Calculated properties

Formula, Space group, Method, Remark, Result, experiment
NaMgFeF6, "Pmma, #51", r2SCAN+U, -, volume 12.5 Å³/atom, -
Eu2H3Br, P-3m1, DFT (r2SCAN), -, density 6.36 g/cm³; energy above competing phases -2 meV/atom; cohesive energy 3.24 eV/atom, -
LaMoN3, "P4mm, #99", r2SCAN+D4, -, formation energy -1.15 eV/atom, -
Na4Fe2BeAs4, "I-42m, #121", r2SCAN+rVV10, -, largest atomic moment 3.17 μB; magnetisation 0.00 T; lead of parallel spins over the best other order -420 meV per magnetic atom, -
monoclinic TmNiO3, -, r2SCAN+U, 4f moments left out, largest atomic moment 1.48 μB; magnetisation 0.23 T; lead of parallel spins over the best other order 24 meV per magnetic atom, -
CsZnScTe3, "Cmcm, #63", DFT (r2SCAN), -, density 5.01 g/cm³; energy above competing phases -24 meV/atom; cohesive energy 3.36 eV/atom, -
fcc Pb, -, DFT (r2SCAN), -, computed band gap 0.00 eV, "band gap = 0 eV (a metal, no gap)"
RbPbCl3, "P4/mbm, #127", r2SCAN+rVV10, -, volume 28.6 Å³/atom, -
LaCdSn, P63/mmc, DFT (r2SCAN), -, volume 28.0 Å³/atom, -
PbBi2S4, "R-3m, #166", DFT (r2SCAN), -, magnetic moment 0.00 μB/atom, -
LiBO2, Aem2, r2SCAN+rVV10, -, density 2.26 g/cm³; energy above competing phases 88 meV/atom; cohesive energy 5.92 eV/atom, LiBO2 (P21/c): density = 2.18 g/cm³
RbLuHfO4, "Pbcm, #57", HSEsol, -, volume 17.8 Å³/atom, -
LiMg2Pt, "Fm-3m, #225", DFT (r2SCAN), -, magnetic moment 0.00 μB/atom, -
AcICl3, "P2_1, #4", hybrid DFT (HSE06), -, computed band gap 2.38 eV, -
HfGeTe4, "Cmc2_1, #36", r2SCAN+rVV10, -, formation energy -0.53 eV/atom, -
ScIrAl, Pnma, DFT (r2SCAN), -, shear modulus 43.6 GPa; Young's modulus 119 GPa, -
TlMn3CrO8, "R-3m, #166", DFT (r2SCAN), -, magnetic moment 0.00 μB/atom, -
LaRuGe3, "I4mm, #107", DFT (r2SCAN), -, density 7.63 g/cm³; energy above competing phases -41 meV/atom; cohesive energy 5.03 eV/atom; states at Fermi level 0.39 per eV per atom, -
SnBrF, "Pnma, #62", vdW-DF-cx, -, density 5.07 g/cm³, -
Bi2TeSeI2, "Pmn2_1, #31", HSE06+D3, -, computed band gap 1.76 eV, -
Ni3CoO4, "R-3m, #166", DFT (r2SCAN), -, largest atomic moment 2.50 μB; magnetisation 0.16 T; lead of parallel spins over the best other order -152 meV per magnetic atom, -
Yb7Pb3H2, "I4/mmm, #139", DFT (r2SCAN), -, shear modulus 27.6 GPa; Young's modulus 68 GPa, -
NaOH, "Pbcm, #57", "r2SCAN+rVV10, at 300 K with vibrations", -, volume at 300 K with vibrations by r2SCAN 9.75 Å³ per atom, NaOH (P21/m): volume = 10.98 Å³/atom (diffraction)
CsLiHgCl4, I-4, "a learned potential, harmonic, on a structure that the potential relaxed and DFT didn't", -, "lowest optical phonon at Γ (negative if imaginary) by a learned potential 41 cm⁻¹; highest phonon at Γ without the LO shift by a learned potential 346 cm⁻¹; lowest phonon among the waves that double the cell (negative if imaginary) by a learned potential 20 cm⁻¹; most imaginary phonon (negative, or 0 if there is none) by a learned potential 0 cm⁻¹; top of the phonon spectrum by a learned potential 381 cm⁻¹; mean phonon frequency by a learned potential 143 cm⁻¹", -